Computed values

[rVV10] C10H14O4Pt (P-1), -2.4% biaxial strain in the (001) plane: V/N = 8.9 A^3/atom [experiment: unstrained C10H14O4Pt (P-1): volume 9.54 Å³/atom (200 K, diffraction)]
[PET-OMat-S (machine-learned potential)] NiCo3Ge3Si (R3, #146): V/N = 12.2 A^3/atom
[GGA-PBEsol] CaPt2AlSn (P4/nmm, #129), +2% axial strain in the [110] direction: V/N = 20.0 A^3/atom
[GGA-PBEsol] K3Ag2AuAs2 (C2/m, #12): V/N = 26.7 A^3/atom
[MACE-MPA-0 (machine-learned potential)] TiTaNbMo6 (P312, #149), -0.75% (0001) biaxial strain: V/N = 16.2 A^3/atom
[GGA-PBEsol] Ca2TiO4 (I4/mmm, #139): V/N = 12.3 A^3/atom
[GGA-PBEsol] Ba2SnTe3 (C2/c, #15), pressurized to 3 GPa: V/N = 36.1 A^3/atom
[r2SCAN meta-GGA] Mn2W5 (C2/m, #12): V/N = 15.0 A^3/atom
[rev-vdW-DF2] In2AlGa3Se6 (P1, #1), Cm-type ordering: V/N = 26.5 A^3/atom
[r2SCAN meta-GGA] InGa3SbAs3 (P3m1, #156): V/N = 25.7 A^3/atom
[GGA-PBEsol] ordered Mg0.5Hg0.5Se (P-4m2, #115): V/N = 27.5 A^3/atom
[MACE-MPA-0 (machine-learned potential)] Ag2VGaO4 (C2/m): V/N = 12.8 A^3/atom
[rVV10] C8H7NO2 (P21): V/N = 9.5 A^3/atom [experiment: volume 9.86 Å³/atom (110 K, diffraction)]
[DFT-LDA] rhodium (Fm-3m, #225): V/N = 13.3 A^3/atom [experiment: volume 13.75 Å³/atom (diffraction)]
[HSE06+D3] carbon disulfide (P42/mnm, #136): V/N = 31.0 A^3/atom
[WC] CuAu-ordered Ga2PAs (P-4m2): V/N = 21.8 A^3/atom